Zr2Se (Pnnm) by r²SCAN, for the best-conducting or the mean polarisation (remark: above a zero of ε1 at 1.18 eV that is too damped to count) -> ħω_p of the lowest plasmon (most conductive polarisation or polarisation average) 19.07 eV
Cu3Cr3Te8 (R-3m) by r²SCAN, for the best-conducting or the mean polarisation (remark: above a zero of ε1 at 1.19 eV that is too damped to count) -> ħω_p of the lowest plasmon (most conductive polarisation or polarisation average) 16.92 eV
Y3NiSn3 (Imm2) by r²SCAN+rVV10 -> mean atomic volume 25.1 Å³ per atom
Na2SnS2 (Pnma), (010) face by r²SCAN+rVV10 -> surface energy per unit area 0.41 J/m2
wurtzstannite Cu2CdGeS4 by r2SCAN -> calculated density 4.62 g/cm^3, energy relative to competing phases -3 meV/atom, cohesion energy 3.58 eV/atom; vs measured: density = 4.595 g/cm³ (wurtz-stannite, 300 K, X-ray)
PbHfS3 (Pnma) by DD-RSH-CAM with spin-orbit coupling -> theoretical lowest direct band-to-band transition energy minus band gap in DD-RSH-CAM 0.19 eV
HfZr4C5 (I4/mmm), (112) face by r2SCAN -> workfunction 3.73 eV
TiN, compare: elements by LDA -> volume in the local-density approximation 9.07 Å³ per atom, formation energy in the local density approximation -2.147 eV/atom; vs measured: volume = 9.51 Å³/atom (diffraction), formation enthalpy = -336.07 kJ/mol (298 K)
SmI3·9H2O (Pmmn) by HSE06+D3 (remark: 4f moments left out) -> magnetization M 0.00 μB/atom
PbSe (Cmcm) by rev-vdW-DF2 -> formation energy per atom -0.52 eV/atom; vs measured: PbSe (Fm-3m): formation enthalpy = -24.6 kcal/mol (298 K)
Ca2Ge (Pnma) by r2SCAN -> mean atomic volume 27.8 Å³ per atom; vs measured: Ca2Ge (P63mc): volume = 31.39 Å³/atom (diffraction)
ScGaO3 (C2/m) by DD-r²SCANH with spin-orbit coupling -> offset of the lowest direct gap above the band gap computed with DD-r²SCANH 0.00 eV